DFT results

compound, symmetry, case, method, remark, result, experiment
SrCaGe, "Pnma, No. 62", "neutral calcium vacancy, 24-atom host supercell", PBE, -, "avg. 1NN radial relaxation around the defect (+ outward, − inward) 0.123 Å; maximum change in position of a host atom 0.328 Å", -
ZrPt₂Se₂S₄, -, freestanding sheet, LDA, -, calculated E_gap 1.12 eV, -
3R-molybdenum ditelluride, "R3m, No. 160", "neutral molybdenum vacancy, 36-atom host supercell", r²SCAN+rVV10, -, calculated energy separation between the highest filled and lowest empty states 0.057 eV, -
Sr2PdO3, Immm, "Fe substituting for Pd, 1 in 5", PBEsol, -, cell parameter a 3.512 Å; unit-cell parameter b 3.958 Å; cell parameter along the c axis 12.70 Å; average distance from the dopant site to its 4 nearest neighbors 1.859 Å; lattice volume change on a per-atom basis -0.497 %, -
η-AuSn₄(001), "Ccce, No. 68", film 6.5 angstroms in thickness, optB88-vdW, doubtful: it includes the strain energy of another functional's geometry, surface energy γ 0.53 J m⁻², -
SbNbSe₄, "P2/m, No. 10", -, PBE+D3(BJ), -, average interlayer spacing 5.805 Å, -
RuNiSi2, P21, "(100) surface, 9.1 Å film", WC, -, E_vac − EF 4.52 eV, -
NaH₄N₃C₃O₄, "P1̄, No. 2", -, RPBE+D3, -, calculated E_gap 4.68 eV, "optical gap 5.06 eV (powder, UV/Vis absorption edge)"